First-principles data

## AgMg2AlTe4 (space group I-42m), carriers: electrons
a model fitted to full electron-phonon transport (PBEsol, on bands fitted to HSE06's) results
optimal orientation-averaged n-type S²σ from a model fitted to full e-ph matrix elements: 6.4 μW/(cm K²)

## Ta2Co (space group I4/mcm), (001) surface, no spin
r²SCAN results
surface energy σ: 3.0 J m⁻²

## Lu2NS (space group P6_3/mmc, #194), (10-10) face
r²SCAN results
WF: 2.7 eV

## double perovskite Ba2ScTaO6 (space group Fm-3m, #225)
r²SCAN results
magnetic moment per atom: 0.0 μ_B/atom

## Y3As2Se (space group Immm, #71)
r²SCAN results
r2SCAN λ⟨ω²⟩ with spin-orbit correction where applied: 86 meV²
ω_log: 18.6 meV

## V6RhCu (space group Pm-3, #200)
anisotropic Eliashberg theory in r²SCAN results
Tc within anisotropic Migdal-Eliashberg theory at the r2SCAN level: 3.4 K

## A15 Nb3Al (space group Pm-3n), (211) surface
r²SCAN results
WF: 3.9 eV

## KInTe2 (space group I4/mcm, #140)
HSE06 results
phonon thermal conductivity along a at 300 K from the BTE with HSE06 force constants: 0.56 W/m·K
lattice contribution to the thermal conductivity along b at 300 K (Boltzmann transport, HSE06 hybrid functional): 0.56 W/m·K
lattice part of the thermal conductivity parallel to c at 300 K (Boltzmann transport theory, HSE06 hybrid DFT): 2.28 W/m·K
phonon mean free path at 50% cumulative lattice thermal conductivity at 300 K (BTE, HSE06): 11.9 nm
isotopically pure mean κL at 300 K (HSE06, BTE): 1.14 W/m·K
four-phonon scattering fraction for heat-carrying phonons at 300 K (BTE, HSE06): 19.1 %

## ordered Ge0.125Si0.875 (space group P-43m, #215)
an independent-particle absorption spectrum (r²SCAN, shifted to G0W0's gap) results
remark: 1.92 eV above the gap
optical absorption edge taken at α = 1 μm⁻¹: 3.04 eV

## WRh5 (space group P-62m)
r²SCAN results
minimum directional plasma frequency: 4.61 eV
ħω_p (largest principal component): 6.01 eV
intraband plasma frequency for a-axis polarisation: 4.61 eV
ωp (E ∥ b): 4.61 eV
plasma energy along the c direction: 6.01 eV
root mean square Fermi velocity: 3.87 10⁵ m/s

## Sr5Cr2N7 (space group P-1)
r²SCAN results
modulus of rigidity (G): 44 GPa
Young's modulus: 113 GPa

## Ga2Si2O7 (space group P2_1/c, #14)
r²SCAN results
theoretical density: 4.24 g/cm³
formation energy ΔEcp relative to the most competing phases: 32 meV per atom
E_coh per atom: 5.74 eV/atom

## SrCaZn (space group P4/nmm)
phonons alone in r²SCAN, at 300 K results
electron MFP at 300 K (r²SCAN, incl. SOC correction if any): 7.7 nm
phonon-limited electrical resistivity at 300 K (r2SCAN, including any spin-orbit correction): 25.63 μΩ cm

## Bi2Mg4O9 (space group P-3c1, #165)
AMSET without the carriers' screening of phonons (r²SCAN's bands fitted to HSE06's, with spin-orbit coupling) results
AMSET electron drift mobility at T = 900 K: 14 cm²/(V s)
n-type PF_max at 900 K calculated with AMSET: 2.7 μW/(cm K²)
thermoelectric power from AMSET for 10¹⁹ electrons/cm³ at 900 K: -289 μV K⁻¹
zT_max (n-type, 900 K, assumed κ_lat): 0.21
μe (AMSET, 900 K, second-best axis): 14 cm²/(V s)
inverse electron lifetime due to polar phonons in the impurity-free crystal at 900 K: 297.7 per ps

## NaNbSe2 (space group P6_3/mmc, #194)
AMSET without the carriers' screening of phonons (r²SCAN's bands fitted to HSE06's, with spin-orbit coupling) results
p-type carrier mobility at 600 K computed with AMSET: 63 cm²/(V s)
peak thermoelectric power factor (PF) for holes calculated with AMSET at 600 K: 29.7 μW/(cm K²)
Seebeck coefficient calculated with AMSET at 600 K and a hole concentration of 10¹⁹ cm⁻³: 406 μV K⁻¹
peak p-type ZT at 600 K with an assumed lattice thermal conductivity: 1.10
AMSET hole mobility along the second-best axis at 600 K: 72 cm²/(V s)
intrinsic hole–polar-phonon scattering rate at 600 K: 38.6 per ps

## Mg2CdS3 (space group P-3m1, #164)
r²SCAN+rVV10 results
theoretical density: 3.87 g/cm³
formation energy ΔEcp relative to the most competing phases: 29 meV per atom
E_coh per atom: 3.73 eV/atom

## BaAl3Si (space group I4mm), (112) surface
r²SCAN results
surface energy σ: 0.7 J m⁻²

## PdAg3 (space group I4/mmm, #139)
r²SCAN results
modulus of rigidity (G): 35 GPa
Young's modulus: 96 GPa

## Hg2CdTe3 (space group Imm2)
r²SCAN with independent particles and HSE06's gap results
polarization anisotropy of the absorption onset: 0.01 eV
ion-clamped dielectric constant within the independent-particle approximation (IPA): 10.41
theoretical maximum solar cell efficiency for a film 500 nm thick: 17.2 %
abs. coeff. (589 nm): 11.89 per μm

## LaNi2GeAs (space group P4/nmm)
PBEsol results
room-temperature resistivity: 23 μΩ cm

## CdZn2Te3 (space group Imm2, #44)
r²SCAN+rVV10 results
theoretical density: 5.76 g/cm³
formation energy ΔEcp relative to the most competing phases: 6 meV per atom
E_coh per atom: 2.56 eV/atom

## BiScTe3 (space group R3m, #160)
HSE06 results
calculated Eg (direct): 1.45 eV

## FeSi-type manganese silicide, (100) face
r²SCAN results
surface energy σ: 1.9 J m⁻²

## kesterite Cu2ZnSnSe4 (space group I-4)
HSE06 with spin-orbit coupling results
calculated Eg: 0.7 eV
observed: band gap = 1.0 eV